Crystal, Space group, System, Theory, Remark, Result, experiment
amorphous InGaZnO4 generated with a cooling rate of 270 K/ps, -, "Zn atom (bonded to 4 O; 2.91 Å from the defect) at an O vacancy holding one H (charge +1; as H on metal; the missing O was bonded to 1 Ga and 3 Zn; nearest metals Ga at 1.8 Å, Zn at 2.1 Å, Zn at 2.3 Å, Zn at 2.8 Å and Zn at 2.9 Å)", HSE06 on r²SCAN geometries, such values missed their lab check; a learned potential made the glass, quadrupole coupling C_Q of ⁶⁷Zn -23.0 MHz, -
wurtzite ZnO, P63mc, "vacancy of O, charge +1, spin 1/2, about C3v symmetry, nucleus: Zn with 3 O at 1.93 to 1.94 Å, with the most spin, mean of 3 alike", DD-PBE0 on HSE06 geometries, this charge is never the stable one; the isotropic part lacks core polarization, isotropic ⁶⁷Zn hyperfine coupling a 68.1 MHz; axial ⁶⁷Zn hyperfine coupling b (A∥ = a + 2b) 5.61 MHz, -
pristine W(110), -, "reaction HfCl4 → HfCl3* + Cl* at a full inhibitor layer of 1-hexene (bound by BuCHCH2 → C6H11* + ½ H2; 3.4 per nm²), less one molecule per cell,, surface cell area 1.48 nm², p = 10 Pa", transition-state theory on rev-vdW-DF2//r²SCAN+rVV10, "not checked against measurements; from a constrained structure, not a true saddle; the inhibitors move aside, over an unknown barrier; the top may be a constrained point on the way into the layer; with estimated vibrations", "Arrhenius activation energy of the reaction from the adsorbed state (250 °C) 0.21 eV; log10 of the rate constant of the reaction from the adsorbed state in s⁻¹ (250 °C) 10.1; log10 of the reverse rate constant in s⁻¹ (250 °C) 3.8; log10 of the forward rate per site in s⁻¹, ignoring the reverse reaction (250 °C) 2.0", -
gaseous GaF2Br⁺, -, "doublet, cation of: bromodifluorogallium", ωB97X-D3(BJ), -, harmonic wavenumber (mode 1 of 6 in ascending order) 75 cm-1; harmonic wavenumber (mode 2 of 6 in ascending order) 156 cm-1; harmonic wavenumber (mode 3 of 6 in ascending order) 164 cm-1; harmonic wavenumber (mode 4 of 6 in ascending order) 223 cm-1; harmonic wavenumber (mode 5 of 6 in ascending order) 714 cm-1; harmonic wavenumber (mode 6 of 6 in ascending order) 855 cm-1, -
polar orthorhombic (Pca21) Hf0.5Zr0.5O2 with Ga on 6.25% of the cation sites and compensating vacancies on 1.56% of the O sites, -, "clamped to the polar phase's (001) plane at +2% biaxial strain, in its own lowest orientation, one quasi-random Hf15Zr15Ga2O63 cell", DFT-r2SCAN, not checked against measurements, energy relative to the polar Pca21 film -12.8 meV per formula unit, -
C11b WSi2 with Cl substituted on Si sites at the (114)[1-10] symmetric tilt grain boundary, -, solute concentration at the boundary of 1 atom/0.82 nm², DFT-r2SCAN, not checked against measurements, Rice-Wang change in the work of separation per solute atom (negative if embrittling) (solute left where the cleavage finds it) -3.04 eV; change in the work of separation per area (solute left where the cleavage finds it) -0.60 J/m²; free-surface segregation energy from a substitutional site in bulk WSi2 (negative if bound) (solute left where the cleavage finds it) -5.14 eV, -
"amorphous multicomponent oxide with In, Ga and Zn cations in a mole ratio of 3:1:2", -, "In atom (bonded to 6 O at 2.08 to 2.56 Å), no defects, quench #4", HSE06 on r²SCAN geometries, "such values missed their lab check, which had only other elements; a learned potential made the glass", quadrupole coupling C_Q of ¹¹⁵In -209 MHz, -
zinc blende Al0.67Sc0.33N with Mg on 2.08% of the cation sites and Hf on 2.08% of the cation sites, -, "stress-free, one quasi-random Al30Sc16HfMgN48 cell", r²SCAN+rVV10, not checked against measurements, lattice constant a 4.549 Å, -
m-hafnium(IV) oxide, -, "Be-for-Hf substitution (Be_Hf), total spin moment of 0 μB in the 0 charge state and 1 μB in the -1 charge state, with a metastable structure in the -1 charge state", DFT-HSE06, "it has rearranged away from the named sites; the same atoms are lower as another defect; one charge is never the lowest (negative U); the carrier changes its orbital on the way; one vibration describes it poorly; from an extrapolated curve; such barriers missed their lab check, and real ones can be far lower", classical capture barrier from the configuration-coordinate curves (electron capture at charge 0) 0.02 eV; Marcus capture barrier (electron capture at charge 0) 0.01 eV, -
gas-phase reaction AlMe2(CF3) → AlMe(CF3) + Me, -, -, a collision-limit estimate on CCSD(T)//PBE0-D3(BJ), not checked against measurements, log10 of an upper bound on the high-pressure rate constant in s⁻¹ (200 °C) -20.8; log10 of an upper bound on the high-pressure rate constant in s⁻¹ (300 °C) -14.1; log10 of an upper bound on the high-pressure rate constant in s⁻¹ (400 °C) -9.3, -
Y-substituted wurtzite AlN (41.7% cation-site substitution), -, "single-domain, fully relaxed Al28Y20N48 supercell, one special quasi-random structure", DFT (LDA), the same calculation in r2SCAN+rVV10 missed its lab check, "piezoelectric constant d33 31.6 pm/V; piezoelectric constant d31 -13.3 pm/V; piezoelectric constant d15 -6.1 pm/V; piezoelectric constant d33,f of a clamped film (along c) 13.38 pm/V", -
gaseous IrS2, -, name: iridium disulfide, ωB97M-V//ωB97X-D3(BJ), -, Ir 5d share of the extra electron's orbital in the relaxed anion 78 %; S 3p share of the extra electron's orbital in the relaxed anion 14 %; Ir 6s share of the extra electron's orbital in the relaxed anion 7 %; root-mean-square radius of the extra electron's orbital in the relaxed anion 1.4 Å, -
ScCl3···CH3CH(CH3)OH reactant complex on the gas-phase protonolysis pathway to Sc(CH3CH(CH3)O)Cl2 + HCl, -, singlet state, r²SCAN-D4//ωB97X-D3(BJ), not checked against measurements, enthalpy at 298 K relative to the separated reactants -149.0 kJ/mol, -
gaseous RuBr(CO)4⁺, -, cation of: bromotetracarbonylruthenium, ωB97M-V//ωB97X-D3(BJ), -, ground-state spin multiplicity 1, -
tetragonal BaTiO3, P4mm, Cr on Ti's site, DD-RSH-CAM, the perfect host is probably unstable at 0 K; a further charge may be stable; this method missed its lab check, highest stable charge 2 e; lowest stable charge -1 e, -
GaCaN, #129, -, DFT-r2SCAN, -, lattice constant a 3.562 Å; lattice constant c 7.506 Å, "a = 3.57, c = 7.558 Å (diffraction)"
amorphous In-Ga-O with In:Ga = 1:5, -, "O atom (bonded to 3 Ga; 3.35 Å from the defect) at interstitial H (charge +1; as a hydroxyl; nearest metals Ga at 2.5 Å, Ga at 2.5 Å, Ga at 2.7 Å, Ga at 2.8 Å and Ga at 3.1 Å)", DFT-r2SCAN, "not checked against measurements; a learned potential made the glass; without the cell's charged background, about 0.2 eV higher per unit of positive charge; with the core hole its sign may differ", initial-state O 1s binding-energy shift (relative to its element's mean in the defect-free film) -0.16 eV; initial-state O 1s binding-energy shift (relative to the same atom without the defect) 0.18 eV, -
"polar orthorhombic (Pca21) HfO2 with La on 3.12% of the cation sites, Gd on 3.12% of the cation sites and compensating vacancies on 1.56% of the O sites", -, "stress-free, one quasi-random Hf30LaGdO63 cell, uniform polarization reversal with the polar and spacer layers swapping roles", HSE06 on r²SCAN+rVV10 geometries, "not checked against measurements; may be too low, as this method's own top may lie elsewhere; another path to the same state is lower", switching barrier 47.2 meV per formula unit, -
"hexafluorobutadiene adsorbed on Si(111), with one H on each top Si atom", -, "molecular adsorption, coverage 0.87 nm⁻²", r²SCAN+rVV10, -, net Bader charge on the adsorbate -0.03 e; vacuum level shift on adsorption -0.09 eV, -
pristine Ru(0001), -, "reaction FC6H4NH2 → C6H5FN* + H* (by C-H scission), 1.01 nm² supercell", rev-vdW-DF2//r²SCAN+rVV10, not checked against measurements, reaction energy (from the separated reactants to the adsorbed products) -2.61 eV, -
GeSi3, P-4m2, "P on Ge's site, an ordered alloy", DD-RSH-CAM, a further charge may be stable; this method missed its lab check, highest stable charge 1 e; lowest stable charge 0.00 e, -
short-circuited thin-film capacitor of (001)-oriented P4mm BaTiO3 contacted by the SrO planes of two SrRuO3(001) electrodes, -, "ferroelectric thickness 17 cation layers, TiO2 terminal planes, -0.6% strain along both in-plane axes, cubic perovskite SrRuO3 contacts strained to match the film, ideally abrupt interfaces, one domain", spin-polarized r²SCAN+rVV10 on geometries relaxed without spin, the same calculation in HSE06 missed its lab check; sensitive to spin, electron barrier (interface that the polarization points away from) 1.08 eV; electron barrier (interface that the polarization points toward) 0.21 eV; hole barrier (interface that the polarization points away from) 1.15 eV; hole barrier (interface that the polarization points toward) 2.01 eV, -
amorphous In-Zn-O with In:Zn = 2:1, -, "O atom (bonded to 3 In; 3.13 Å from the defect) at an O vacancy holding one H (charge -1; as H on metal; the missing O was bonded to 3 In; nearest metals In at 1.5 Å, In at 2.1 Å, In at 2.4 Å, Zn at 2.4 Å and In at 3.6 Å)", DFT-r2SCAN, "such values missed their lab check; a learned potential made the glass; it may ionize in a larger cell; metals trap two of the electrons, and in HSE06 such forms are almost never as stable as charge +1; includes a lasting rearrangement of the glass", quadrupole coupling C_Q of ¹⁷O -4.89 MHz; field-gradient asymmetry η 0.71, -
amorphous Ga-Zn-O with Ga:Zn = 5:1, -, "O atom (neighbours Ga at 1.90 Å (which has 5 O), Ga at 1.91 Å (4 O), Ga at 1.92 Å (4 O); 2.31 Å from the defect) at interstitial H (charge 0; as H on metal; nearest metals Ga at 2.0 Å, Ga at 2.4 Å, Ga at 2.9 Å, Ga at 3.0 Å and Ga at 3.0 Å)", DFT-r2SCAN, a learned potential made the glass; this form is never the stable one in HSE06, net s spin on the atom (in its PAW sphere) 0.008 electrons; net p spin on the atom (in its PAW sphere) 0.069 electrons, -
gas-phase dissociative electron attachment e⁻ + Ga(Me-amd) → Ga⁻ + Me-amd, -, "Me-amd: N,N'-dimethylacetamidinato", B2GP-PLYP-D3(BJ)//ωB97X-D3(BJ), not checked against measurements; an atom's spin-orbit lowering may be too small, thermochemical threshold energy at 0 K 3.65 eV, -
benzotriazole adsorbed on amorphous SiO2 with 2.1 OSiMe3 and 2.1 OH per nm², -, "molecular adsorption, coverage 0.69 nm⁻²", r²SCAN+rVV10, "distant slab atoms move, so it may depend on the cell's size; one small patch, and a learned potential made the glass; the surface is metastable, as it has a lower form", net Bader charge on the adsorbate 0.00 e; vacuum level shift on adsorption 0.11 eV, -
the reaction N2O* → N2* + O* on Ir(111), -, -, harmonic transition-state theory on RPBE//rev-vdW-DF2, "the reactant is unbound in this method, so this means little", log10 of the forward rate constant in s⁻¹ (200 °C) 12.8; log10 of the forward rate constant in s⁻¹ (300 °C) 12.9; log10 of the forward rate constant in s⁻¹ (400 °C) 12.9, -
O vacancy near the interface of SiO2 on Si0.75Ge0.25(110) strained to Si, -, "interface 2, depth 0.6 Å into a-SiO2, 2 silicon neighbors", DFT-r2SCAN, one site in one model; one charge is only metastable; not converged with the cell's size; the same calculation in HSE06 missed its lab check, transition level above valence band of Si0.75Ge0.25 (+2/+1) -0.32 eV; transition level above valence band of Si0.75Ge0.25 (+2/0) -1.64 eV, -
the gas-phase reaction [InCl2(NEtMe)]2 → 2 InCl2(NEtMe), -, -, a collision-limit estimate on ωB97M-V//PBE0-D3(BJ), not checked against measurements, log10 of an upper bound on the high-pressure rate constant in s⁻¹ (200 °C) -6.7; log10 of an upper bound on the high-pressure rate constant in s⁻¹ (300 °C) -2.0; log10 of an upper bound on the high-pressure rate constant in s⁻¹ (400 °C) 1.4, -
bcc Mo(110) / Nb-terminated A15 Nb3Al(001) junction, -, "bottom-to-top order, commensurate at 12:3 surface unit cells, ≤2.6% strain, close-packed directions aligned", DFT-r2SCAN, this method missed its lab check; an idealized interface, work of adhesion (between the lower Mo and the upper Nb3Al) 4.86 J/m², -
polar orthorhombic (Pca21) HfO2 with Se on 6.25% of the anion sites, -, "zero stress, Hf32O60Se4 supercell, lowest-energy unconstrained polarization switching path found for 32 formula units", DFT-PBEsol, not checked against measurements; the path passes a structure below both polar states, switching barrier 5.4 meV per formula unit, -
clean (100)-oriented TiN surface, -, "reaction [C2H6N]* + Ru(tmm)(CO)3 → [C2H6N]Ru(tmm)(CO)2* + CO (Ru(tmm)(CO)3 = tricarbonyl(trimethylenemethane)ruthenium) at a full inhibitor layer of bis(dimethylamino)dimethylsilane (bound by SiMe2(NMe2)2 → SiC4H12N* + C2H6N*; 1.1 per nm²), 1.78 nm² supercell", optB88-vdW//r²SCAN+rVV10, not checked against measurements; its electronic state is in doubt; other bonds change too, reaction energy (from the separated reactants to the adsorbed products) 0.57 eV; reaction energy (from the separated reactants to the separated products) 1.54 eV, -